Computed values

Mg2Te2O7 (space group Cm, no. 8) by r²SCAN -> computed minimum direct band gap 3.74 eV, computed E_g (with SOC) 3.51 eV
RbGaCr2O8 (space group C2/m) by r²SCAN -> computed minimum direct band gap 2.78 eV
Sb2Se3 (space group P2_1/m, no. 11) by r²SCAN+rVV10 -> computed minimum direct band gap 0.60 eV, computed E_g (with SOC) 0.23 eV [experimental value: Sb2Se3 (Pnma): band gap = 1.2 eV (300 K); Sb2Se3 (orthorhombic, Pnma): smallest direct gap = 1.17 eV (298 K)]
CrThS3 (space group Pnma) by r²SCAN -> computed minimum direct band gap 0.75 eV, computed E_g (with SOC) 0.62 eV
CaTa2N4 (space group Cmcm) by r²SCAN -> computed minimum direct band gap 1.11 eV, computed E_g (with SOC) 0.64 eV
ordered GeSe0.25S0.75 (space group Pm, no. 6) by r²SCAN+rVV10 -> computed minimum direct band gap 0.85 eV
CdP4 (space group P2_1/c, no. 14) by r²SCAN -> computed minimum direct band gap 0.80 eV [experimental value: band gap = 1.15 eV (monoclinic, polycrystal, thermal gap from electrical measurements, resistivity and Hall constant)]
KAlMo2O8 (space group P-3m1, no. 164) by r²SCAN -> computed minimum direct band gap 4.36 eV
AsPO5 (space group P2_12_12_1, no. 19) by r²SCAN -> computed minimum direct band gap 3.29 eV
Cs2TlBiF6 (space group Fm-3m, no. 225) by r²SCAN -> computed minimum direct band gap 3.31 eV, computed E_g (with SOC) 2.18 eV
MnSiF6 (space group R-3, no. 148) by r²SCAN+U -> computed minimum direct band gap 5.75 eV
Tb4N2Se3 (space group C2/m, no. 12) by r²SCAN (remark: 4f levels left out) -> computed minimum direct band gap 1.73 eV
Ba(ClO3)2·H2O (space group C2/c, no. 15) by r²SCAN -> computed minimum direct band gap 5.83 eV
La3WO7 (space group P21/m) by r²SCAN+U -> computed minimum direct band gap 1.61 eV, computed E_g (with SOC) 1.43 eV
Ag2FeSnSe4 (space group Pmn2_1, no. 31) by r²SCAN+rVV10 -> computed minimum direct band gap 0.40 eV, computed E_g (with SOC) 0.25 eV
Na4SiO4 (space group P-1, no. 2) by r²SCAN -> computed minimum direct band gap 4.06 eV
Ag2Se (space group Pnma, no. 62) by r²SCAN -> computed minimum direct band gap 0.13 eV [experimental value: Ag2Se (β, orthorhombic, P212121): band gap = 0.15 eV (bulk)]
La4SiO8 (space group Pnma, no. 62) by r²SCAN -> computed minimum direct band gap 4.56 eV
Ti3SnO8 (space group Immm) by r²SCAN -> computed minimum direct band gap 2.21 eV, computed E_g (with SOC) 2.21 eV
YCuS2 (space group P2_12_12_1, no. 19) by r²SCAN -> computed minimum direct band gap 1.34 eV
ZnCrTeO6 (space group P-31c, no. 163) by r²SCAN -> computed minimum direct band gap 0.45 eV, computed E_g (with SOC) 0.45 eV
Ca2Bi2O7 (space group Imma, no. 74) by r²SCAN -> computed minimum direct band gap 1.12 eV, computed E_g (with SOC) 1.04 eV
NdHO (space group P4/nmm) by r²SCAN (remark: 4f levels left out) -> computed minimum direct band gap 2.82 eV
ordered Ta1.8Nb0.2O5 (space group I-4, no. 82) by r²SCAN -> computed minimum direct band gap 3.44 eV, computed E_g (with SOC) 3.34 eV
BiInSe3 (space group Cmc21) by r²SCAN+rVV10 -> computed minimum direct band gap 1.57 eV, computed E_g (with SOC) 0.93 eV [experimental value: BiInSe3 (alloy, R-3m): band gap = 0.85 eV (film, optical)]
FeRhTeO6 (space group P4_2nm, no. 102) by r²SCAN+U -> computed minimum direct band gap 1.05 eV, computed E_g (with SOC) 1.06 eV
K2PdO2 (space group Immm) by r²SCAN -> computed minimum direct band gap 1.97 eV
LaCO (space group C2/m, no. 12) by r²SCAN -> computed minimum direct band gap 3.39 eV
Ca6PtO8 (space group Fm-3m, no. 225) by r²SCAN -> computed minimum direct band gap 2.26 eV, computed E_g (with SOC) 2.11 eV
Mg3P2 (space group Ia-3) by r²SCAN -> computed minimum direct band gap 1.97 eV [experimental value: band gap = 1.6 eV (approximate value)]
SrSc2S4 (space group Pnma) by r²SCAN -> computed minimum direct band gap 1.72 eV
Mn2GeS4 (space group Pnma) by r²SCAN -> computed minimum direct band gap 1.14 eV